{"formula": "monoclinic AsLiMo3S5", "sg": "Cm, monoclinic", "xc": "DFT-r2SCAN", "energy of formation [eV/atom]": -0.9}
{"formula": "Pb2HfTiO6", "sg": "P4mm", "xc": "r2SCANh", "energy of formation [eV/atom]": -2.7}
{"formula": "monoclinic Lu3O12Sc4Tl", "sg": "Pm, monoclinic", "xc": "DFT-HSE06", "energy of formation [eV/atom]": -3.3}
{"formula": "HBO2", "sg": "P41", "xc": "DFT-r2SCAN", "energy of formation [eV/atom]": -1.9, "expt.": "HBO2 (phase not stated): formation enthalpy = -794.25 kJ/mol (298.15 K)"}
{"formula": "monoclinic CoLi2O4Ti", "sg": "C2, monoclinic", "xc": "r2SCAN+U", "energy of formation [eV/atom]": -2.4}
{"formula": "Sr2Ni3Pt6B6", "sg": "P6/mmm", "xc": "DFT-r2SCAN", "energy of formation [eV/atom]": -0.4}
{"formula": "monoclinic Cl7Cs2Nb3O5", "sg": "C2/c, monoclinic", "xc": "r2SCAN+rVV10", "energy of formation [eV/atom]": -2.4}
{"formula": "cubic F6GePb", "sg": "Fm-3m, cubic", "xc": "DFT-r2SCAN", "energy of formation [eV/atom]": -2.6}
{"formula": "orthorhombic C2LaNaO6", "sg": "Pmc2_1, orthorhombic", "xc": "DFT-HSE06", "energy of formation [eV/atom]": -2.2}
{"formula": "CdPdF4", "sg": "I4/mcm", "xc": "DFT-r2SCAN", "energy of formation [eV/atom]": -1.9}
{"formula": "orthorhombic Hf5STaTe2", "sg": "Amm2, orthorhombic", "xc": "DFT-PBE", "energy of formation [eV/atom]": -0.5}
{"formula": "orthorhombic Ca2Ge2Pd", "sg": "Immm, orthorhombic", "xc": "DFT-r2SCAN", "energy of formation [eV/atom]": -0.7}
{"formula": "orthorhombic BiCaClO2", "sg": "Cmcm, orthorhombic", "xc": "HSE06+D3", "energy of formation [eV/atom]": -2.1}
{"formula": "tetragonal CaGe2Pt2", "sg": "P4/nmm, tetragonal", "xc": "DFT-r2SCAN", "energy of formation [eV/atom]": -0.8}
{"formula": "orthorhombic CsI4KSr", "sg": "Imma, orthorhombic", "xc": "DFT-r2SCAN", "energy of formation [eV/atom]": -1.8}
{"formula": "tetragonal GeLuV", "sg": "I4/mmm, tetragonal", "xc": "DFT-r2SCAN", "energy of formation [eV/atom]": -0.7}
{"formula": "cubic CrNaS2", "sg": "Fd-3m, cubic", "xc": "DFT-r2SCAN", "energy of formation [eV/atom]": -1.2}
{"formula": "monoclinic BrCl4P", "sg": "Cm, monoclinic", "xc": "r2SCAN+D4", "energy of formation [eV/atom]": -0.6}
{"formula": "orthorhombic I6TcV", "sg": "Fdd2, orthorhombic", "xc": "r2SCAN+rVV10", "energy of formation [eV/atom]": -0.5}
{"formula": "monoclinic Hf5S12Sn2", "sg": "C2/m, monoclinic", "xc": "DFT-PBE", "energy of formation [eV/atom]": -1.3}
{"formula": "V2Mn", "sg": "I4/mmm", "xc": "DFT-r2SCAN", "energy of formation [eV/atom]": -0.1}
{"formula": "triclinic F2MnMoO4", "sg": "P1, triclinic", "xc": "r2SCAN+U", "energy of formation [eV/atom]": -2.0}
{"formula": "Zr3Co3Ge3H2", "sg": "P-62m", "xc": "DFT-r2SCAN", "energy of formation [eV/atom]": -0.6}
{"formula": "hexagonal In2Se2Te", "sg": "P6_1, hexagonal", "xc": "r2SCAN+rVV10", "energy of formation [eV/atom]": -0.6}
{"formula": "LiCa3TaN4", "sg": "P-1", "xc": "DFT-PBE", "energy of formation [eV/atom]": -1.1}
{"formula": "Heusler Co2TiAl", "sg": "Fm-3m", "xc": "DFT-r2SCAN", "energy of formation [eV/atom]": -0.6, "expt.": "formation enthalpy = -220 kJ/mol, or -0.57 eV/atom (powder, 298 K, high-temperature direct synthesis calorimetry)"}
{"formula": "orthorhombic BeOsSi", "sg": "Pnma, orthorhombic", "xc": "DFT-r2SCAN", "energy of formation [eV/atom]": -0.4}
{"formula": "orthorhombic Ba2InKS4", "sg": "Ama2, orthorhombic", "xc": "DFT-r2SCAN", "energy of formation [eV/atom]": -1.7}
{"formula": "HgCd(SCN)4", "sg": "I-4", "xc": "DFT-r2SCAN", "energy of formation [eV/atom]": 0.2}
{"formula": "rhombohedral BaC2O6Ra", "sg": "R3m, rhombohedral", "xc": "DFT-r2SCAN", "energy of formation [eV/atom]": -2.4}
{"formula": "scheelite-type BaMoO4", "sg": "I41/a", "xc": "r2SCAN+rVV10", "energy of formation [eV/atom]": -2.8, "expt.": "formation enthalpy = -370 kcal/mol (298 K)"}
{"formula": "monoclinic BGeLi3O5", "sg": "P2_1, monoclinic", "xc": "DFT-PBE", "energy of formation [eV/atom]": -2.1}